1T-Ta2CS2 (P-3m1): theory against experiment

### Lattice constant a
| source | value | notes |
|---|---|---|
| experiment | 3.265 Å | experimental cell quoted from ICSD 23790 |
| r2SCAN+D3(BJ) | 3.269 Å | calculated |

### Lattice constant c
| source | value | notes |
|---|---|---|
| experiment | 8.537 Å | experimental cell quoted from ICSD 23790 |
| r2SCAN+D3(BJ) | 8.566 Å | calculated |